[GFN1-xTB (tight binding)] Co2Ni3Si10 [Immm, No. 71]: volume = 14 Å³ per atom
[DFT-PBE] HfTi2VS8 [P2/m, No. 10] (remark: doubtful: the average over energy may be far from the value at the Fermi level itself, and can even change the other way): density of states within about 0.4 eV of the Fermi level = 0.320 states/eV per atom
[DFT-PBE] PdNi3Sn2Si2 [Pm, No. 6], (001) plane strained biaxially by -1.5%: density of states within about 0.2 eV of the Fermi level = 0.464 states/eV per atom
[PBE+D3(BJ)] MoReSe4 [P-6m2], at 1.5 GPa: volume = 19 Å³ per atom
[RPBE] RbAu3S2 [C2/m, No. 12] (remark: doubtful: it includes the strain energy of another functional's geometry): formation energy = -0.3 eV per atom
[DFT-PBE] TiMo2NbO8 [Cmmm, No. 65], under an applied pressure of 4 GPa: density of states within about 0.4 eV of the Fermi level = 0.421 states/eV per atom
[DFT-PBE] ordered Si0.5Ge2.5Sb4 [Pm, No. 6]: density = 4.725 g/cm³, mean distance to the nearest neighbour = 2.710 Å, lattice constant a = 11.09 Å, lattice constant b = 4.411 Å, lattice constant c = 11.26 Å, β of the conventional cell = 119.4 °
[DFT-PBEsol] Li4PCl [R-3m, No. 166]: shear modulus (Hill average) = 18.50 GPa, Young's modulus (Hill average) = 44.15 GPa, elastic constant C11 = 68.67 GPa, elastic constant C12 = 12.52 GPa, elastic constant C13 = 7.33 GPa
[PET-OMAD-S (machine-learned potential)] CsPbClI2 [Pmmm, No. 47]: volume = 42 Å³ per atom
[HSE06@PBE] HfPtS2Se2 [Pm, No. 6], shear strain of +3% between the [010] and [100] directions: calculated smallest direct gap = 1.394 eV
[PBE0@PBE] zinc-blende ZnS [F-43m, No. 216], (001) plane strained biaxially by -2%: calculated band gap = 4.3 eV [measured: ZnS (sphalerite, F-43m): band gap = 3.8 eV (p-type)]
[DFT-PBEsol] RuAl2 [I4/mmm, No. 139], -1% uniaxial deformation along [100]: lowest optical phonon at the zone centre (negative if imaginary) = 253.3 cm⁻¹
[PBE0@PBE] MoSeTe [R3m, No. 160]: calculated smallest direct gap = 2.508 eV
[HSE06@PBE] GaBAs2 [P-4m2, No. 115]: calculated smallest direct gap = 1.386 eV
[DFT-PBE] GaTe (gallium telluride), 2D form, biaxial strain ε∥ = +2.4%: mean distance to the nearest neighbour = 2.607 Å, height between the outermost atoms = 4.939 Å, shortest distance from Ga to its first shell of neighbours = 2.481 Å, longest distance from Ga to its first shell of neighbours = 2.732 Å
[revPBE] CoPt2NiAl4 [Pm, No. 6]: calculated band gap = 0.0 eV
[MACE-MPA-0 (machine-learned potential)] GaIn2As3 [Cmcm, No. 63], under an applied pressure of 6 GPa: volume = 21 Å³ per atom
[DFT-r2SCAN] Ni3In2PBr [R3m, No. 160]: density of states within about 0.2 eV of the Fermi level = 0.430 states/eV per atom
[DFT-PBEsol] Cd2LaTaN4 [I-4m2, No. 119], under an applied pressure of 6 GPa: volume = 13 Å³ per atom
[DFT-PBE] ordered Ta0.5Nb0.5Co3 [P4/mmm, No. 123], +2% strain along the [100] axis, no transverse cell relaxation: density of states within about 0.2 eV of the Fermi level = 0.961 states/eV per atom
[DFT (LDA)] rock-salt gallium nitride: shear modulus (Hill average) = 177.0 GPa, Young's modulus (Hill average) = 431.1 GPa, elastic constant C11 = 411.8 GPa, elastic constant C12 = 175.9 GPa, elastic constant C44 = 232.5 GPa [measured: GaN (P63mc): shear modulus = 123 GPa (isotropic average of measured elastic constants), Young's modulus = 295 GPa (nanoindentation)]
[r2SCAN+D3(BJ)] GaS (gallium(II) sulfide) [P-6m2, No. 187]: calculated band gap = 1.9 eV [measured: GaS (P63/mmc): band gap = 2.5 eV]
[MS2] NiAs-type titanium arsenide, (0001) plane strained biaxially by +0.8%: density of states within about 0.2 eV of the Fermi level = 0.742 states/eV per atom, mean Fermi velocity = 3.201 10⁵ m/s, energy relative to the unstrained cell = 0.978 meV/atom, mean in-plane stress, positive in tension = 1.183 GPa
[DFT-PBE] MnP-type PdSi [Pnma]: volume = 15 Å³ per atom [measured: volume = 14.65 Å³/atom (diffraction)]